First-principles data

MgZn₅S₆ (Cm), P = 2 GPa
functional: DFT-PBE
lattice constant a: 14.23 Å
lattice constant b: 3.839 Å
lattice constant c: 9.158 Å
density: 3.745 g/cm³
mean distance to the nearest neighbour: 2.341 Å
shortest distance from Mg to its first shell of neighbours: 2.399 Å

WNbVSi₆ (P2), -2.4% uniaxial deformation along [001]
functional: DFT (LDA)
density of states within about 0.2 eV of the Fermi level: 0.400 states/eV per atom

InGa₅N₆ (Cm), +1% uniaxial deformation along [100]
functional: GLLB-SC
mean electron effective mass: 0.16 m_e

GeSb₂Te₄, sheet, biaxially strained in plane by +1.5%
functional: DFT-PBEsol
mean distance to the nearest neighbour: 2.966 Å
height between the outermost atoms: 10.79 Å
shortest distance from Ge to its first shell of neighbours: 2.819 Å
longest distance from Ge to its first shell of neighbours: 2.819 Å

HfTe₂ (P3̄m1)
functional: PBE+D3(BJ)
volume: 28.5 Å³/atom

L10 PtFe (P4/mmm)
functional: DFT-PBE
volume: 14.0 Å³/atom
lab value: volume 13.80 Å³/atom (diffraction)

B2 CoFe, under uniaxial strain of +2.4% in the [001] direction, other dimensions fixed
functional: DFT (LDA)
density of states within about 0.2 eV of the Fermi level: 0.930 states/eV per atom
mean Fermi velocity: 3.096 10⁵ m/s
spin polarisation near the Fermi level: -65.17 %
largest spin moment on one atom: 2.572 μB
energy relative to the unstrained cell: 5.212 meV/atom
uniaxial stress, positive in tension: 6.613 GPa
lab value: unstrained Fe0.5Co0.5 (B2, Pm-3m): ordered moment 3 μB (for Fe, ordered alloy, approximate value, polarised neutron diffraction)

Au₂PdAg (F4̄3m)
functional: DFT-PBEsol
density of states within about 0.2 eV of the Fermi level: 0.296 states/eV per atom
mean Fermi velocity: 9.312 10⁵ m/s

SiGe (I-4m2)
functional: PET-OMAD-S (machine-learned potential)
volume: 16.6 Å³/atom

PdTe₂, sheet
functional: HSE06@PBE
electron affinity: 3.79 eV

orthorhombic tridymite (SiO₂) (C222₁), +2% equibiaxial strain in (001), other strain components zero
functional: DFT-PBE
energy relative to the unstrained cell: 2.565 meV/atom
mean in-plane stress, positive in tension: 1.279 GPa

ordered Ge₀.₅Si₀.₅O₂ (Cmmm)
functional: DFT-HSE06
calculated smallest direct gap: 5.092 eV

La₂YAlO₆ (P3m1)
functional: HSE06@PBE
calculated band gap: 4.07 eV

zinc-blende GaAs (F-43m), -2% uniaxial strain along [001]
functional: Tersoff (force field)
volume: 22.4 Å³/atom
lab value: unstrained GaAs (F-43m): volume 22.59 Å³/atom (diffraction)

Ca₂TiMnO₆ (P4/mmm), P = 12 GPa
functional: revPBE
remark: not the ground state; doubtful
density of states within about 0.2 eV of the Fermi level: 0.041 states/eV per atom
spin polarisation near the Fermi level: 96.37 %

Ti₃Ta₃Al₂C₄ (P3̄m1)
functional: optB88-vdW
density of states within about 0.4 eV of the Fermi level: 0.295 states/eV per atom

Zn2GeSe3 (P3m1)
functional: DFT (LDA)
calculated band gap: 0.81 eV

Ga₄AlBAs₆ (Cm)
functional: MACE-MPA-0 (machine-learned potential)
lowest optical phonon at the zone centre (negative if imaginary): 64.81 cm⁻¹

TcN (P6₃/mmc), +1.2% equibiaxial strain in (0001)
functional: DFT-PBE
lattice constant a: 2.840 Å
lattice constant c: 5.596 Å
density: 9.507 g/cm³
mean distance to the nearest neighbour: 2.156 Å
shortest distance from Tc to its first shell of neighbours: 2.156 Å
longest distance from Tc to its first shell of neighbours: 2.156 Å

Ta3WC4 (C2/m), C2/m order with 46% unlike pairs
functional: PW91
density of states within about 0.4 eV of the Fermi level: 0.287 states/eV per atom

SrZrPd₂Bi₂ (R3m), +0.5% uniaxial deformation along [11̄00]
functional: DFT-PBEsol
lattice constant c: 23.87 Å
density: 9.014 g/cm³
mean distance to the nearest neighbour: 2.758 Å
shortest distance from Pd to its first shell of neighbours: 2.602 Å
longest distance from Pd to its first shell of neighbours: 3.126 Å
mean transverse strain: -0.167 %

MnFeGaAs (P2₁)
functional: DFT-PBEsol
calculated band gap: 0.00 eV

W2S3Se (P-3m1)
functional: PBE+D3(BJ)
formation energy: -0.86 eV/atom

Heusler FeCo₂Si
functional: DFT-PBE
volume: 11.2 Å³/atom